LDA predicts that monoclinic AlLaSeS in Pm ((001) in-plane biaxial strain of -0.8%) has a computed E_g^dir of 0.808 eV. HSE06+D3(BJ) predicts that trigonal Sn3TiS6Te2 in P3m1 (-4.5% axial strain along [11-20] at fixed cross-section) has an average DOS within approximately ±0.4 eV of the Fermi level of 0.189 states/eV per atom, a strain energy E_s of 18.85 meV/atom and a uniaxial stress (tension positive) of -6.163 GPa. HSE06 predicts that orthorhombic Al2InNAs2 in Imm2 (-2.25% (100) biaxial strain, out-of-plane dimension fixed) has a computed bandgap of 1.05 eV. r2SCAN predicts that orthorhombic PtGe2 (platinum digermanide) in Pnnm has an average DOS within approximately ±0.2 eV of the Fermi level of 0.349 states/eV per atom. HSE06+D3(BJ) gives Au2P2Se3S in P1 (remark: without LO-TO splitting) a highest phonon wavenumber at q = 0 (without LO–TO splitting) of 532 cm⁻¹. PET-OMAD-S (machine-learned potential) gives cubic AuNiMg2 in Fm-3m a K_0 of 92 GPa. LDA predicts that Fe2P-type Pd2Ge has an E_f of -0.58 eV atom⁻¹. vdW-DF-cx gives post-perovskite magnesium metagermanate ((010) in-plane biaxial strain of -2%) a strain energy E_s of 11.51 meV/atom and a ⟨σ_∥⟩ (tension positive) of -9.762 GPa. PET-OMat-S (machine-learned potential) gives BaRuTe in P-6m2 a K_0 of 54 GPa. vdW-DF-cx predicts that hexagonal BBr3 (tribromoborane) in P63/m (under 2 GPa pressure) (remark: without LO-TO splitting) has a highest phonon wavenumber at q = 0 (without LO–TO splitting) of 795 cm⁻¹. HSE06 gives C11b AlCr2 in I4/mmm ((110) in-plane biaxial strain of -1.6%) a lowest Γ-point phonon frequency excluding acoustic modes (imaginary reported as negative) of 246.5 cm⁻¹. r2SCAN predicts that orthorhombic SnSbSe in Pmn21 has an E_f of -0.08 eV atom⁻¹. optB86b-vdW predicts that MnGaO3 in P63/mmc (on the lattice of NiGaO3) has a computed bandgap of 0.00 eV. SCAN+rVV10 predicts that Bi2S3 in R-3c has a cell volume per atom of 27.4 Å³/atom. When Bi2S3 (Pnma) is measured, the volume is 24.91 Å³/atom (diffraction). r²SCAN+rVV10 predicts that tetragonal PbZnAg2S4 in I-4 ((001) in-plane biaxial strain of -0.5%) has a cell volume per atom of 23.3 Å³/atom. PBEsol gives tetragonal AlAgSiTe4 in I-4 a cell volume per atom of 29.6 Å³/atom.